DFT results

- CoPdO2 delafossite, external pressure of 2.5 GPa: hybrid DFT (HSE06) calculated electronic band gap 0.00 eV; vs experimental value: CoPdO2 (delafossite, R-3m) at ambient pressure: band gap 0 eV (metallic, no gap)
- zinc indium hafnium oxide (ZnIn2HfO6) (R3, No. 146), with the lattice vectors of ZnIn2GeO6: HISS calculated electronic band gap 5.13 eV
- Hg2Mg2STe3 (R3m, No. 160): hybrid DFT (HSE06) calculated electronic band gap 0.19 eV
- In3P2Sb (Cm, No. 8): TASK calculated electronic band gap 0.29 eV
- hafnium zirconium nitride (HfZrN2) (P63/mmc, No. 194): hybrid DFT (HSE06) calculated electronic band gap 0.00 eV
- GaAg2BSe3S (P1, No. 1): hybrid DFT (HSE06) calculated electronic band gap 2.11 eV
- spinel silicon nitride, uniaxial [111] strain of +3%: DFT (r2SCAN) calculated electronic band gap 3.68 eV; vs experimental value: unstrained Si3N4 (c (cubic), Fd-3m): band gap 4.8 eV
- 2H-copper aluminum oxide, biaxially strained by +1.6% in the (10-10) plane, cell otherwise fixed: HSEsol calculated electronic band gap 3.38 eV